With HSE06+BSE, we obtain for magnesium zinc oxide (MgZnO₂) (space group Pmmn, #59) a RI at 589 nm (incl. excitons) of 1.970.

Calculations on GaAl3N4 (space group P-43m) (+1.5% biaxial strain in the (111) plane, other dimensions held) with HSE06+BSE yield a RI at 589 nm (incl. excitons) of 2.288.

With HSE06+BSE, we obtain for Ba₂BiO₆Sb (space group R3̄, #148) a RI at 589 nm (incl. excitons) of 2.451.

Calculations on Ba2MgAl2O6 (space group R-3m) with HSE06+BSE yield a RI at 589 nm (incl. excitons) of 2.012.

Calculations on Al₂MgO₄ spinel (+2% uniaxial strain along [110], other dimensions held) with HSE06+BSE yield a RI at 589 nm (incl. excitons) of 1.784. In experiments on unstrained Al2MgO4 (Fd-3m), the refractive index is 1.718 (powder, at 589 nm, grain immersion).

With HSE06+BSE, we obtain for cesium yttrium thallium selenide (CsY₂TlSe₄) (space group P6̄m2, #187) (+0.5% uniaxial strain along [0001]) a RI at 589 nm (incl. excitons) of 2.815.

Calculations on 4H-CSi (space group P6₃mc, #186) with G0W0+BSE yield a RI at 589 nm (incl. excitons) of 2.601. Measurements on CSi (P63mc) find a refractive index of 2.6 (4H).

Calculations on BAs (space group R-3m) with HSE06+BSE yield a RI at 589 nm (incl. excitons) of 3.578. As measured, BAs (F-43m) has a refractive index of 3.04 (at 908 nm, Fabry-Perot interference).